At the PET-MAD-S 1.6 (machine-learned potential) level, Ba3Zn (P4/mmm) shows a volume of 47.7 Å^3/atom.
According to r²SCAN+SOC, CsKH2I4 (I422) has a volume of 39.5 Å^3/atom.
At the HSE level, Ti6GaSn2 (P-62m) shows a volume of 17.9 Å^3/atom.
According to PET-OMAD-S (machine-learned potential), tetragonal copper cadmium germanium selenide ((001) in-plane biaxial strain of -1.2%) has a volume of 22.4 Å^3/atom.
At the PET-MAD-S 1.6 (machine-learned potential) level, ScAlPAs (R3m) ((11-20) in-plane biaxial strain of -0.5%) shows a volume of 24.4 Å^3/atom.
According to HISS, PtCd2 (Fm-3m) has a volume of 21.8 Å^3/atom.
At the GGA-PBEsol level, SrZrN2 (P4/nmm) shows a volume of 16.7 Å^3/atom.
At the optPBE-vdW level, ordered Ge0.25Si0.75 (P-4m2) ((001) in-plane biaxial strain of +1.5%) shows a volume of 21.7 Å^3/atom.
At the HSE level, chalcopyrite silver indium telluride ((100) in-plane biaxial strain of -0.8%) shows a volume of 34.0 Å^3/atom. Experiment gives unstrained AgInTe2 (I-42d) a volume of 33.02 Å³/atom (diffraction).
According to OFR2, LiLuC2O6 (R-3) has a volume of 10.3 Å^3/atom.
According to r²SCAN, EuNiZnAl2 (I4mm) has a volume of 18.3 Å^3/atom.
According to r²SCAN, Y2PtAg (Amm2) has a volume of 23.2 Å^3/atom.
According to PET-OMat-S (machine-learned potential), T′-lanthanum cuprate has a volume of 14.6 Å^3/atom. Experiment gives La2CuO4 (Cmce) a volume of 13.58 Å³/atom (diffraction).
According to PET-OMat-S (machine-learned potential), LiNbIrTl (F-43m) has a volume of 16.5 Å^3/atom.
At the PET-OMat-S (machine-learned potential) level, W3Pd (Pm-3n) shows a volume of 15.9 Å^3/atom.
At the r²SCAN level, RbKBi2F8 (C2/m) (remark: doubtful: two programs disagree under PBEsol) shows a volume of 17.7 Å^3/atom.
According to PET-MAD-S 1.6 (machine-learned potential), ordered Ta0.5Nb0.5Pd2 (C2/m) has a volume of 15.5 Å^3/atom.
At the MACE-MPA-0 (machine-learned potential) level, LaCoZnGa2 (I-4m2) shows a volume of 18.8 Å^3/atom.
At the r²SCAN level, TiNbMnRu (Cmm2) shows a volume of 14.4 Å^3/atom.
According to HSE, IrCuZnGa (I-4m2) has a volume of 13.5 Å^3/atom.
According to rev-vdW-DF2, InGaPAs (R3m) ((0001) in-plane biaxial strain of -1.5%) has a volume of 24.2 Å^3/atom.
At the HSE level, Zr2CoNi (P21/m) shows a volume of 16.1 Å^3/atom.
According to mBEEF, YHfNO2 (I212121) has a volume of 12.9 Å^3/atom.
According to SevenNet-0 (machine-learned potential), ScNi4Ga (Cmmm) has a volume of 13.4 Å^3/atom.
According to HSE, La2HfZrGe2 (C2/m) has a volume of 25.5 Å^3/atom.
According to SevenNet-l3i5 (machine-learned potential), KClF2 (R-3m) has a volume of 22.5 Å^3/atom.
At the PET-OMat-S (machine-learned potential) level, TiRuPtAl (I-4m2) shows a volume of 14.6 Å^3/atom.
According to r²SCAN+D3(BJ)-ATM, H2GaCl5 (P1) has a volume of 23.3 Å^3/atom.
According to r²SCAN+D3(BJ), BaBi2O4 (C2/m) (external pressure of 3 GPa) has a volume of 17.5 Å^3/atom.
At the r²SCAN level, FeSi2 (iron disilicide) (Fmmm) shows a volume of 12.2 Å^3/atom. Experimentally, FeSi2 (P4/mmm) has a volume of 12.47 Å³/atom (diffraction).
At the GGA-PBEsol level, AuCu4In (P3m1) shows a volume of 14.4 Å^3/atom.
At the MACE-MPA-0 (machine-learned potential) level, Rb2NaTcO4 (I-4) shows a volume of 19.5 Å^3/atom.